Compound	Space group	System	Functional	Remark	Result	experiment
MgZnCl<sub>4</sub>	Pc, No. 7	-	SevenNet-l3i5 (machine-learned potential)	-	bulk modulus B 5 GPa	-
Si3C	P-4m2	P substituting for Si (next to 4 Si), under +1.2% of biaxial strain in the (001) plane, 3.33% P	DFT-PBEsol	-	mean density of states in a window of roughly ±0.4 eV centred on E<sub>F</sub> 0.105 states/eV per atom	-
MgHgI4	P21/m	-	PBE+D3	doubtful: it includes the strain energy of another functional's geometry	heat of formation -0.88 eV atom⁻¹	-
TiAg<sub>3</sub>(111) slab	Pm-3m, No. 221	thickness t = 9.4 Å	DFT-PBEsol	-	avg. NN distance r<sub>NN</sub> 2.801 Å; separation of the film's two opposite outermost atomic planes 7.016 Å; separation of the closest pair of atoms 2.771 Å	-
AgAl<sub>3</sub>	P4/mmm, No. 123	Cd-for-Al substitution (Cd<sub>Al</sub>) (next to 4 Ag and 8 Al), doped at 1 in 24, biaxially strained by -1% in the (001) plane	MS2	doubtful	mean density of states in a window of roughly ±0.4 eV centred on E<sub>F</sub> 0.332 states/eV per atom	-
TiNbC<sub>2</sub>(11-20) slab	R-3m, No. 166	thickness t = 9.3 Å	DFT-r2SCAN	-	mean density of states in a window of roughly ±0.2 eV centred on E<sub>F</sub> 0.352 states/eV per atom	-
ScVGe<sub>2</sub>	Pmn2<sub>1</sub>, No. 31	-	DFT (LDA)	doubtful: it includes the strain energy of another functional's geometry	heat of formation -0.51 eV atom⁻¹	-
TiSn<sub>3</sub>S<sub>4</sub>Te<sub>4</sub>	R3m, No. 160	-	DFT-r2SCAN	-	mean density of states in a window of roughly ±0.4 eV centred on E<sub>F</sub> 0.341 states/eV per atom	-
CdHgSe2	P3m1	(11-20) surface, 4.4 Å film	r2SCAN+D4	-	E<sub>vac</sub> − E<sub>CBM</sub> 3.93 eV	-
B<sub>3</sub>As<sub>2</sub>Sb	P3m1, No. 156	neutral missing As atom (v<sub>As</sub>) (site 1 of 2), pure-element reservoirs, 24-atom supercell	AM05	doubtful: it includes the strain energy of another functional's geometry	defect formation enthalpy ΔH<sub>f</sub> 4.58 eV	-
HfSiO<sub>4</sub>	Cmmm, No. 65	-	DFT-PBE	-	volume 10.5 Å³ per atom	HfSiO4 (I41/amd): volume = 10.73 Å³/atom (diffraction)
alpha-quartz SiO<sub>2</sub>(0001) slab	P3<sub>1</sub>21, No. 152	thickness t = 9.1 Å	DFT-PBE	-	ionization potential 8.34 eV	SiO2 (amorphous): ionisation energy = 9.4 eV